Calculated properties

Crystal & Space group & System & Theory & Remark & Result & experiment \\
\hline
ZrO$_2$ (zirconia) & Pca2$_1$ & - & PBE0 & - & calculated smallest direct gap 6.420 eV & ZrO2 (monoclinic, P21/c): smallest direct gap = 5.3 eV (electron energy loss spectroscopy) \\
NbW2MoSe8 & P-6m2 & -4.5% biaxial strain in the (0001) plane & LDA & - & calculated band gap 0.0 eV & - \\
α-titanium & - & +1% uniaxial strain along [1-100] & WC & - & calculated band gap 0.0 eV & unstrained Ti (P63/mmc): band gap = 0 eV (a metal, no gap) \\
Li$_2$FeSiO$_4$ (lithium iron silicate) & Amm2 & - & PBEsol & - & largest spin moment on one atom 3.446 μB & - \\
Al$_2$GaInN$_4$ & Cm & -2% biaxial strain in the (001) plane & PBEsol & - & lattice constant a 11.66 Å; lattice constant b 3.159 Å; lattice constant c 5.640 Å; density 5.272 g/cm³; mean distance to the nearest neighbour 1.912 Å; shortest distance from Al to its first shell of neighbours 1.854 Å & - \\
GaScN$_2$ & P3m1 & on the lattice of InGaN2 & LDA & without LO-TO splitting & highest zone-center phonon 597 cm⁻¹ & - \\
SnPbCTe & R3m & +3% uniaxial strain along [11-20] & PBE & - & density of states within about 0.2 eV of the Fermi level 0.309 states/eV per atom; mean Fermi velocity 9.123 10⁵ m/s & - \\
Cd2SSe & R3m & - & HSE06 & - & calculated smallest direct gap 1.721 eV & - \\
SrPbRu2O6 & Amm2 & +1.6% biaxial strain in the (001) plane & PBEsol & - & volume 12 Å³ per atom & - \\
In$_2$CTe & R3m & - & PW91 & - & calculated band gap 0.0 eV & - \\
SnSrS$_3$ & Amm2 & at 4.5 GPa & PET-OMat-S (machine-learned potential) & - & volume 24 Å³ per atom & - \\
MoH$_6$ & Im$\bar{3}$m & - & r2SCAN & doubtful & density of states within about 0.2 eV of the Fermi level 0.239 states/eV per atom & - \\
KCd4P3 & R-3m & +1.5% biaxial strain in the (0001) plane & PET-OMAD-S (machine-learned potential) & - & lowest optical phonon at the zone centre (negative if imaginary) 35.17 cm⁻¹ & - \\
In$_3$AlP$_4$ & P$\bar{4}$3m & -1% uniaxial strain along [110] & HSE06@PBE & - & calculated band gap 2.0 eV & In3AlP4 (alloy, P63mc): band gap = 2.05 eV (nanostructure, 300 K, cathodoluminescence) \\
C54-titanium disilicide & - & at 16 GPa & SevenNet-l3i5 (machine-learned potential) & - & volume 13 Å³ per atom & TiSi2 (Fddd) at ambient pressure: volume = 14.14 Å³/atom (diffraction) \\
ZrSi$_5$C$_3$Ge$_3$ & Pm & at 4 GPa & SCAN & - & calculated band gap 0.0 eV & - \\